monoclinic GaTe in C2/m, Hg substituting for Ga (site 1 of 3), 5.56% Hg / r2SCAN+D3(BJ) / calculated widest DOS gap near the Fermi level E_F 1.102 eV / calculated energy gap between occupied and unoccupied states 0.000 eV; vs experiment: undoped GaTe (C2/m): band gap = 1.69 eV
MgPb2Sn2S5 in R3m, Se substituting for S (site 3 of 5), 1 in 15 / HSE06 / calculated widest DOS gap near the Fermi level E_F 0.331 eV / calculated energy gap between occupied and unoccupied states 0.331 eV
chalcopyrite AgInS2 in I-42d, Zr substituting for Ag, 1 in 10 / r2SCAN+D3(BJ)-ATM (remark: doubtful: the moment doesn't fit the electron count, so bands are partly filled on this k-mesh) / calculated widest DOS gap near the Fermi level E_F 0.789 eV / calculated energy gap between occupied and unoccupied states 0.000 eV; vs experiment: undoped AgInS2 (tetragonal chalcopyrite, I-42d): band gap = 1.87 eV
rhombohedral Bi₆TeO₁₂ in R3̄, no. 148, S substitutional on O (next to 1 Te), 1 in 24 / r2SCAN+D3(BJ)-ATM / calculated widest DOS gap near the Fermi level E_F 2.533 eV / calculated energy gap between occupied and unoccupied states 2.533 eV
monoclinic Zn₂Cd₂MgO₅ in Cm, no. 8, neutral Cd antisite on the Zn site, 30-atom cell / HSE06 / calculated widest DOS gap near the Fermi level E_F 1.881 eV / calculated energy gap between occupied and unoccupied states 1.881 eV
Y3Sc2In2N7 in Imm2 / RS-DDH / calculated widest DOS gap near the Fermi level E_F 1.608 eV / calculated energy gap between occupied and unoccupied states 1.608 eV
tetragonal CuBa₄NaC₂O₁₀ in I4̄2m, no. 121, neutral native O interstitial, 36-atom cell / r2SCAN+D4 (remark: doubtful) / calculated widest DOS gap near the Fermi level E_F 2.166 eV
cubic lanthanum zirconate in Fd3̄m, no. 227, Fe substitutional on Zr, 1 in 8 / HSE12 (remark: doubtful) / calculated widest DOS gap near the Fermi level E_F 1.674 eV
tetragonal Cd₂GeSe₄ in I4̄, no. 82 / HSE06 / calculated widest DOS gap near the Fermi level E_F 1.925 eV / calculated energy gap between occupied and unoccupied states 1.925 eV
Pb3CdSn2S6 in P-1, neutral S vacancy (next to 4 Pb and 2 Sn), 36-atom cell / BEEF-vdW / calculated widest DOS gap near the Fermi level E_F 0.287 eV / calculated energy gap between occupied and unoccupied states 0.287 eV
CdZn5S5Te in P3m1, neutral S vacancy (site 5 of 5), 36-atom cell / M08-HX / calculated widest DOS gap near the Fermi level E_F 3.479 eV / calculated energy gap between occupied and unoccupied states 3.479 eV
wolframite-type indium tantalate / vdW-DF / calculated widest DOS gap near the Fermi level E_F 3.662 eV / calculated energy gap between occupied and unoccupied states 3.662 eV
CaIrO3-type magnesium metasilicate / HSE06 / calculated widest DOS gap near the Fermi level E_F 7.100 eV / calculated energy gap between occupied and unoccupied states 7.100 eV; vs experiment: MgSiO3 (enstatite, Pbca): band gap = 8.8 eV (300 K, normal-incidence specular reflectance)
tetragonal Ga₄GeSb₂Te in I4̄2m, no. 121, In substitutional on Ga, 1 in 16 / HSE06 / calculated widest DOS gap near the Fermi level E_F 0.778 eV / calculated energy gap between occupied and unoccupied states 0.778 eV
triclinic Sn₃PO₄F₃ in P1, no. 1, H substitutional on O (1-fold site), 1 in 12 / HSE12 / calculated widest DOS gap near the Fermi level E_F 2.806 eV / calculated energy gap between occupied and unoccupied states 1.254 eV / total magnetic moment per cell 1 Bohr magnetons / maximum local spin moment 0.055 Bohr magnetons; vs experiment: undoped Sn3PO4F3 (R3): band gap = 4.31 eV (powder, 295 K, diffuse reflectance)
orthorhombic VSc₃O₇ in C222₁, no. 20, Mo substitutional on vanadium, 1 in 4 / MN15 (remark: doubtful) / calculated widest DOS gap near the Fermi level E_F 3.275 eV